DFT results

With DFT-HSE06, we obtain for Co₄AgSn₅ in #123 a mean density of states in a window of roughly ±0.2 eV centred on EF of 0.419 states/eV per atom, a spin polarization around the Fermi energy of -22.94 % and a max. atomic spin moment ms of 1.995 μB.
With DFT (LDA), we obtain for GaAl₅P₄Sb₂ in #8 (on the lattice of GaAl5P4As2) a conduction-band effective mass of 0.33 m_e.
Calculations on In3Ga2P5 in I-4m2 with DFT-PBEsol yield a formation enthalpy of -0.26 eV per atom.
With vdW-DF3-opt2, we obtain for Pt₃Ni₄Ge₄ in #156 a mean density of states in a window of roughly ±0.4 eV centred on EF of 0.453 states/eV per atom.
Calculations on dipotassium monoxide in #166 with DFT-PBEsol (remark: doubtful) yield a hole effective mass (harmonic mean over directions) of 7.482 m_e.
Calculations on Co3Al2 in R-3m (+1.6% uniaxial strain along [0001]) with DFT-PBEsol yield a calculated energy band gap of 0.00 eV.
With DFT-r2SCAN, we obtain for C2H8CoN2O4Te2 in P21/c (at 8 GPa) a net magnetic moment μ of 0.16 μB/atom.
With rVV10, we obtain for C₂H₁₈CdN₂O₁₂S₂ in #2 (at 1.5 GPa) a unit-cell parameter a of 6.890 angstrom, a unit-cell parameter b of 7.126 angstrom, a length of lattice vector c of 7.338 angstrom, a density ρ of 2.261 g/cc, an average nearest-neighbor distance ⟨dNN⟩ of 1.193 angstrom and a shortest Cd–X distance (X in the first shell) of 2.281 angstrom. As measured, C2H18CdN2O12S2 (P-1) has a = 6.911, b = 7.306, c = 7.363 Å (single crystal, 293 K, single-crystal X-ray diffraction, on the paper's own axes).
Calculations on Cu₆Pb in #166 with DFT (LDA) yield a calculated energy band gap of 0.00 eV.
With r2SCAN+rVV10, we obtain for PtS2Cl6 in P-1 (at 4 GPa) (remark: doubtful) a hole effective mass (harmonic mean over directions) of 1.997 m_e.
Calculations on C₂H₅O₃Re in #14 (at 3 GPa) with HSE06+D3 yield a calculated energy band gap of 4.90 eV.
With HSEsol, we obtain for CaAuBi in P63/mmc (at 8 GPa) a calculated energy band gap of 0.00 eV.